DFT-PBE predicts that a (11-20) film of CsKBr2 (about 7 Å thick) has an E_vac − E_CBM of 1.57 eV. DFT-PBE predicts that the (11-20) surface plane of WZ aluminum arsenide (4.0 Å film) has an E_vac − E_CBM of 3.70 eV. In the lab, AlAs (F-43m) shows an electron affinity of 3.5 eV (approximate value). RPBE gives the (110) surface plane of γ''-iron mononitride (5.9 Å film) (remark: doubtful) an E_vac − E_CBM of 4.85 eV. PBE+D3(BJ) gives the (100) surface plane of Al1 In1 O3 (space group C2/m) (12.6 Å film) an E_vac − E_CBM of 4.17 eV. PBE+D2 predicts that the (001) surface of rock-salt ScN (space group Fm-3m) (9.0 Å film) has an E_vac − E_CBM of 3.43 eV. hybrid DFT (HSE06) predicts that a two-dimensional (2D) nanosheet of Hf1 Se6 Ti1 Zr1 has an E_vac − E_CBM of 5.04 eV. DFT-PBEsol gives In substituting for Ge (site 2 of 2) in a sheet of GeAsSe (1 in 8) an E_vac − E_CBM of 5.54 eV. LAK predicts that the (100) surface plane of Ag₃PS₄ (silver tetrathiophosphate) (space group Pmn2₁) (3.8 Å film) has an E_vac − E_CBM of 3.40 eV. PBE+D3 gives a two-dimensional (2D) nanosheet of Bi1 I6 Sb1 (space group R3) (2 layers) an E_vac − E_CBM of 3.93 eV. DFT-PBEsol gives the (0001) surface plane of In₂S₃ (indium sulphide) (space group R-3c) (11.7 Å film) an E_vac − E_CBM of 5.93 eV. r²SCAN+D3(BJ)-ATM predicts that the (11-20) surface plane of Al1 As1 Ga2 P2 (space group P3m1) (7.9 Å film) has an E_vac − E_CBM of 4.10 eV. DFT-PBEsol gives the (100) surface plane of As1 Ga5 N1 P3 (space group Imm2) (3.8 Å film) an E_vac − E_CBM of 4.44 eV. PBE+D3 gives the (11-20) surface plane of NaLuS₂ (sodium lutetium sulfide) (space group R-3m) (5.7 Å film) an E_vac − E_CBM of 2.63 eV. DFT-PBE predicts that a slab cut parallel to the (11-20) plane of YAlO₃ (yttrium orthoaluminate) (about 11 Å thick, with Se for the outermost O) has an E_vac − E_CBM of 4.21 eV. DFT-PBE gives the (010) surface of Al4P3As (space group Cm) (7.8 Å film) an E_vac − E_CBM of 4.34 eV. hybrid DFT (HSE06) gives the (10-11) surface plane of hexagonal-diamond germanium (space group P6₃/mmc) (10.7 Å film, hydrogen-capped) an E_vac − E_CBM of 3.43 eV. DFT-PBEsol gives the (11-20) surface plane of Bi1 Lu2 P1 (space group R-3m) (4.0 Å film) an E_vac − E_CBM of 3.80 eV. HSE06@PBE gives the (110) surface plane of zinc-blende cadmium telluride (space group F-43m) (11.7 Å film) an E_vac − E_CBM of 3.79 eV. Measurements on CdTe (F-43m) find an electron affinity of 4.28 eV. DFT-PBEsol gives the (11-20) surface of In2GaPAs2 (space group P3m1) (4.2 Å film) an E_vac − E_CBM of 3.69 eV. DFT (LDA) gives the (11-20) surface plane of ordered Cd₀.₅Zn₀.₅S (space group R3m) (7.9 Å film) an E_vac − E_CBM of 4.39 eV. HSE06@PBE gives the (010) surface of HfO2 (space group Pca21) (15.1 Å film) an E_vac − E_CBM of 2.94 eV. Experiment gives HfO2 (phase not stated) an electron affinity of 2.5 eV. r²SCAN+D3(BJ)-ATM gives a two-dimensional (2D) nanosheet of delta-gallium(II) selenide (space group P6₃mc) (2 layers) an E_vac − E_CBM of 3.65 eV. Experiment gives GaSe (phase not stated) an electron affinity of 3.35 eV. rev-vdW-DF2 gives a two-dimensional (2D) nanosheet of alpha-tin(II) selenide (space group Pnma) (3 layers) an E_vac − E_CBM of 3.79 eV. Experimentally, SnSe (orthorhombic (GeS-type, Pnma)) has an electron affinity of 4.03 eV ((100) face, photoemission plus optical absorption). RPBE predicts that the (110) surface plane of ordered Al₀.₅In₀.₅N (space group P4/mmm) (8.8 Å film) has an E_vac − E_CBM of 3.04 eV. PBE+D3 gives the (010) surface plane of ordered Mg₀.₈Cd₀.₂O (space group Immm) (4.4 Å film) an E_vac − E_CBM of 2.78 eV. vdW-DF2 gives the (11-20) surface of InGa2Al2P5 (space group R3m) (3.9 Å film) an E_vac − E_CBM of 3.68 eV. DFT-PBEsol predicts that the (11-20) surface plane of alpha-sodium metaaluminate (space group R-3m) (4.3 Å film) has an E_vac − E_CBM of 2.41 eV. RPBE+D3 predicts that a two-dimensional (2D) nanosheet of SbBr₃ (antimony tribromide) (space group C2/m) (2 layers) has an E_vac − E_CBM of 3.82 eV. DFT-PBEsol gives the (11-20) surface plane of ordered Sn₀.₅Ge₀.₅S₀.₅Te₀.₅ (space group R3m) (8.3 Å film) an E_vac − E_CBM of 4.06 eV. hybrid DFT (HSE06) predicts that a two-dimensional (2D) nanosheet of tetradymite (Bi₂Te₂S) (1 layer) has an E_vac − E_CBM of 4.39 eV. revPBE gives the (11-20) surface plane of Ca1 Ga1 Ge1 H1 (space group P3m1) (8.3 Å film) an E_vac − E_CBM of 3.39 eV. DFT-PBEsol predicts that the (11-20) surface of Cd2STe (space group R3m) (8.9 Å film) has an E_vac − E_CBM of 4.27 eV.